First-principles data

- Li<sub>2</sub>O [#136]: PBEsol+D3(BJ) volume per atom 9.1 Å3/atom [experiment: Li2O (Fm-3m): volume = 8.26 Å³/atom (diffraction)]
- GeSi<sub>2</sub> [#12]: PET-OMAD-S (machine-learned potential) volume per atom 20.8 Å3/atom
- AgGaSe2O8 [C2/m]: DFT-PBEsol volume per atom 13.5 Å3/atom
- MoPt [P4/nmm]: PET-OMAD-S (machine-learned potential) volume per atom 15.1 Å3/atom
- GeSi<sub>3</sub> [#160]: GFN1-xTB (tight binding) volume per atom 22.5 Å3/atom
- Ta6IrPd [I4/mmm]: HSE12s volume per atom 17.0 Å3/atom
- MgNi<sub>2</sub>Zn<sub>3</sub> [#191]: r2SCAN+rVV10 volume per atom 14.0 Å3/atom
- Hg<sub>3</sub>Ga<sub>3</sub>Te<sub>2</sub>SeI<sub>3</sub> [#157]: HSE06+D3 volume per atom 32.7 Å3/atom
- CaGa<sub>2</sub>As<sub>2</sub> [#166]: DFT-PBEsol volume per atom 22.6 Å3/atom
- CoNiGeSi<sub>3</sub> [#160], uniaxial strain ε = +0.8% along [0001]: DFT-r2SCAN volume per atom 13.2 Å3/atom
- Rb<sub>2</sub>NaRhI<sub>4</sub>Br<sub>2</sub> [#12]: DFT-r2SCAN volume per atom 38.5 Å3/atom
- Pb<sub>4</sub>Cd<sub>2</sub>S<sub>3</sub>Se<sub>3</sub> [#12], uniaxial strain ε = +2.25% along [010]: DFT-HSE06 volume per atom 26.1 Å3/atom
- CsAuF6 [R-3m], +1% biaxial strain in the (0001) plane: PBE0-1/3+SOC volume per atom 19.9 Å3/atom
- Zn2CdO3 [Immm]: DFT-r2SCAN volume per atom 12.5 Å3/atom
- ZrSn2S2Se4 [C2/m]: vdW-DF3-opt1 volume per atom 24.6 Å3/atom
- PtPdCuSn [#119]: HSEsol volume per atom 15.0 Å3/atom